Calculated properties

| crystal | space group | system | functional | theoretical band gap E_g [eV] | expt. |
|---|---|---|---|---|---|
| YPdCu₄ | No. 160 | constrained to the YPdAu₄ lattice | HSE06 hybrid DFT | 0.0 | - |
| CdAl₂ | No. 225 | - | DFT-LDA | 0.0 | - |
| MgPbSeS | No. 109 | - | DFT-LDA | 1.1 | - |
| InGa₂B₂As₅ | No. 44 | - | HSE06 hybrid DFT | 1.0 | - |
| Mg₂GeO₄ | No. 74 | uniaxial strain ε = -1% along [001] | GAM | 3.0 | Mg2GeO4 (spinel, Fd-3m): optical gap = 5.1 eV (film, spectroscopic ellipsometry) |
| Mg₅CdTe₃Se₃ | No. 25 | - | revTPSS | 0.0 | - |
| CuAl2AsS2 | I-4m2 | on the lattice of CuAl2AsSe2 | HSE06 hybrid DFT | 1.8 | - |
| Sc2Te2Se | Cc | - | GW (G0W0 from r2SCAN) | 1.6 | - |
| ZnIr₂Sn₂ | No. 12 | - | HSE06 hybrid DFT | 0.0 | - |
| VHfWC₃ | No. 164 | - | HSE06 hybrid DFT | 0.0 | - |
| VIr | I41/amd | - | DFT-LDA | 0.0 | - |
| Sr₂SiO₄ | No. 139 | - | HSE06 hybrid DFT | 5.8 | - |
| ordered Mg₀.₅Cd₀.₂₅Zn₀.₂₅Te | No. 115 | - | PBE0 | 3.0 | - |
| Ag₂Sb | No. 225 | - | WC | 0.0 | - |
| wurtzite InP | - | - | r2SCAN0 | 2.3 | InP (P63mc): band gap = 1.42 eV (nanostructure, 300 K, photoluminescence) |
| MgGa₂GeN₄ | No. 82 | - | HLE17 | 2.5 | - |
| CsBrF2 | Pnnm | +1.5% biaxial strain in the (010) plane | DD-r2SCANH | 8.0 | - |
| NaCaLaBr₆ | No. 143 | - | SCAN | 3.8 | - |
| ScCu₂GaO₄ | No. 164 | - | r2SCAN meta-GGA | 1.4 | - |
| ordered CsK₀.₅Rb₀.₅AgP | No. 6 | - | GW (G0W0 from HSE06) | 2.1 | - |
| ordered In₀.₈Al₀.₂P₀.₆Sb₀.₄ | No. 44 | at 8 GPa | B3PW91 | 1.5 | - |
| Na3AgAu2F6 | C2/m | - | HSE06 hybrid DFT | 3.0 | - |
| GdLuCo2Si2 | Imma | - | HSE06 hybrid DFT | 0.0 | - |
| KTiO₃ | No. 12 | constrained to the KHfO₃ lattice | HSEsol+SOC | 3.1 | - |